Computed values

We ran r²SCAN on Hf3Te (I-4) and found that its unit cell dimension a is 11.22 Å, its unit-cell parameter c is 5.595 Å, its mass per unit volume is 12.51 g/cm3, its mean nearest-neighbour distance is 2.870 Å and its shortest interatomic contact is 2.866 Å.
We ran r²SCAN on a germanium atom occupying an indium lattice site in Au₈Ag₃In₂ (Cmmm, #65) (1 in 4) and found that its unit cell dimension a is 7.782 Å, its b lattice parameter is 16.80 Å, its unit-cell parameter c is 3.945 Å, its avg. dopant–NN distance (8 neighbors) is 2.783 Å and its relative variation of the volume per atom is -1.148 %.
We ran r²SCAN on Ru substituting for Ir (site 2 of 4) in La3Ir8In (Cm) (1 in 24) and found that its unit cell dimension a is 9.391 Å, its b lattice parameter is 5.429 Å, its unit-cell parameter c is 9.408 Å, its avg. dopant–NN distance (6 neighbors) is 2.705 Å and its relative variation of the volume per atom is 0.041 %.
We ran r²SCAN on a tungsten atom occupying a ruthenium lattice site in RuB (ruthenium monoboride) (P6̄m2, #187) (1 in 18) and found that its unit cell dimension a is 2.860 Å, its unit-cell parameter c is 2.859 Å, its avg. dopant–NN distance (6 neighbors) is 2.216 Å and its relative variation of the volume per atom is 0.709 %.
We ran r²SCAN on Ra₂ZrO₄ (I4/mmm, #139) and found that its unit cell dimension a is 4.239 Å and its unit-cell parameter c is 13.93 Å.
When MnPd11 (Immm) is calculated with r²SCAN (remark: not the ground state), the unit cell dimension a is 3.906 Å, the b lattice parameter is 7.828 Å and the unit-cell parameter c is 11.72 Å.
When In₇GaPAs₇ (P1, #1) is calculated with r²SCAN, the unit cell dimension a is 4.254 Å, the b lattice parameter is 7.369 Å and the unit-cell parameter c is 14.62 Å.
When Ca₃SiO (Imma, #74) is calculated with HSE06, the unit cell dimension a is 6.645 Å, the b lattice parameter is 9.400 Å and the unit-cell parameter c is 6.667 Å. In experiments on it, a = 6.668, b = 9.43, c = 6.668 Å (single crystal, 295 K, single-crystal XRD, on the paper's own axes).
When TiGeO₄ (I4₁md, #109) is calculated with r²SCAN, the unit cell dimension a is 6.350 Å and the unit-cell parameter c is 5.874 Å.
We ran r²SCAN on CsCuZrSe₃ (Cmcm, #63) and found that its unit cell dimension a is 3.929 Å, its b lattice parameter is 16.11 Å and its unit-cell parameter c is 10.26 Å. Experimentally, it has a = 3.903 Å (153 K, on the paper's own axes).
We ran r²SCAN on a tin atom occupying an antimony lattice site in CaZnSbH (R3m, #160) (12.5% Sn) and found that its unit cell dimension a is 4.306 Å, its unit-cell parameter c is 15.90 Å, its avg. dopant–NN distance (3 neighbors) is 2.657 Å and its relative variation of the volume per atom is -0.187 %.
We ran r²SCAN on HfZr₂B₆ (P6/mmm, #191) and found that its unit cell dimension a is 5.470 Å and its unit-cell parameter c is 3.525 Å.
When Mg₆Pd₅Sn (C2/m, #12) is calculated with r²SCAN, the unit cell dimension a is 8.054 Å, the b lattice parameter is 13.40 Å and the unit-cell parameter c is 4.464 Å.
We ran r²SCAN on a manganese atom occupying an antimony lattice site in Pt₂SbSe₃ (P3̄, #147) (1 in 6) and found that its unit cell dimension a is 7.653 Å, its unit-cell parameter c is 5.044 Å, its avg. dopant–NN distance (6 neighbors) is 2.837 Å and its relative variation of the volume per atom is -0.829 %.
When a germanium atom occupying an antimony lattice site in ScPd₆Sb (P4/mmm, #123) (1 in 4) is calculated with r²SCAN, the unit cell dimension a is 5.602 Å, the unit-cell parameter c is 4.014 Å, the avg. dopant–NN distance (12 neighbors) is 2.789 Å and the relative variation of the volume per atom is -1.036 %.
When a copper atom occupying a platinum lattice site in PtGaGe (F4̄3m, #216) (1 in 8) is calculated with r²SCAN, the unit cell dimension a is 5.944 Å, the avg. dopant–NN distance (8 neighbors) is 2.532 Å and the relative variation of the volume per atom is -1.220 %.